Computed values

compound, symmetry, case, functional, remark, highest zone-center phonon [cm⁻¹], experimental value
GaHSnSr, P3m1, -0.8% biaxial strain in the (0001) plane, DFT-PBEsol, without LO-TO splitting, 1190, -
L12 Al3Hf, -, -, DFT-PBEsol, without LO-TO splitting, 320, -
AlB2-type B2Zr, P6/mmm, -, DFT-PBEsol, without LO-TO splitting, 788, -
B2 AuZn, Pm-3m, -, DFT-PBEsol, without LO-TO splitting, 146, -
C2Ca, I4/mmm, at 5 GPa, DFT-PBEsol, without LO-TO splitting, 1875, C2Ca (I4/mmm) at ambient pressure: highest zone-centre phonon = 1860 cm⁻¹ (powder)
zinc-blende SZn, -, +3% biaxial strain in the (001) plane, DFT-PBEsol, without LO-TO splitting, 271, unstrained SZn (F-43m): highest zone-centre phonon = 276.9 cm⁻¹ (inelastic neutron scattering at room temperature)
TaReMoP3, P-6, -, PET-OMAD-S (machine-learned potential), without LO-TO splitting, 414, -
BN, F-43m, at 20 GPa, DFT-PBEsol, without LO-TO splitting, 1109, "BN (zinc blende, F-43m) at ambient pressure: highest zone-centre phonon = 1055 cm⁻¹ (UV Raman)"
TaW2, I4/mmm, -, DFT-PBEsol, without LO-TO splitting, 210, -
gamma-TiAl, P4/mmm, -, DFT-PBEsol, without LO-TO splitting, 311, -
NTiW, I41md, -, DFT-PBEsol, without LO-TO splitting, 650, -
cristobalite-like BO4P, -, +3% biaxial strain in the (100) plane, DFT-PBEsol, without LO-TO splitting, 1102, -